Simulation summary

According to r²SCAN, the (20-5) surface of Fe<sub>3</sub>Pd<sub>8</sub> (space group C2/m, No. 12) has a workfunction of 4.66 eV.
According to spin-polarised G₀W₀@HSE06, V<sub>2</sub>Si<sub>2</sub>O<sub>7</sub> (space group P-1, No. 2) has an energy of the lowest unoccupied d state relative to the CBM (G0W0 on HSE06) of 0.00 eV.
At the r²SCAN level, Ba<sub>6</sub>N<sub>3</sub>H<sub>2</sub>Br (space group C2/m, No. 12) shows an E<sub>f</sub> of -0.89 eV atom⁻¹.
At the HSE level, Sr<sub>2</sub>ZnTeO<sub>6</sub> (space group I4/m, No. 87) shows a calculated smallest valence-to-conduction band separation at the same k-point of 3.56 eV and a bandgap calculated with spin–orbit coupling (SOC) of 3.51 eV. In the lab, Sr2ZnTeO6 (C2/m) shows a band gap of 4.14 eV (powder, 298 K, diffuse reflectance).
At the r²SCAN level, tetrataenite (FeNi) shows a μ_0M (r2SCAN) of 1.84 T.
At the r²SCAN level, Ba(BrO<sub>3</sub>)<sub>2</sub> (space group Fdd2, No. 43) shows a crystal density of 4.00 g/cm^3, a decomposition energy ΔE<sub>d</sub> (compound minus competing phases) of 131 meV/atom and an atomization energy per atom of 3.15 eV atom⁻¹.
At the r²SCAN level, La<sub>2</sub>AgAuCd (space group Cmmm, No. 65) shows a magnetization M of 0.00 μ_B/atom.
At the the RPA on formation and cohesion (on r2SCAN's orbitals) level, PbSnO<sub>4</sub> (space group Cmmm, No. 65) shows a cohesive energy E<sub>coh</sub> from ACFDT-RPA of 4.11 eV atom⁻¹.
According to r²SCAN, HfCoGe (space group Pnma, No. 62) has an E<sub>f</sub> of -0.63 eV atom⁻¹.
According to r²SCAN, CeZnSn (space group P6<sub>3</sub>/mmc, No. 194) has a shear elastic modulus of 46 GPa and an E of 110 GPa.
According to PBEsol+DMFT at 600 K with a fixed double counting, paramagnetic, MgCoGa (space group Imma) has a DMFT gap in the paramagnetic phase of 0.0 eV, a m*/m<sub>band</sub> (DMFT) of 2.00, a DMFT Sommerfeld coefficient C<sub>el</sub>/T per formula unit of 20.0 mJ/(mol K²), a largest instantaneous local magnetic moment along one axis from DMFT of 1.44 μ_B and a largest long-time local moment (z component, paramagnetic DMFT) of 0.56 μ_B.
According to r2SCAN+rVV10, the (112) surface of AgMgGaSe<sub>3</sub> (space group Cm, No. 8) has a surface formation energy of 0.51 J m-2.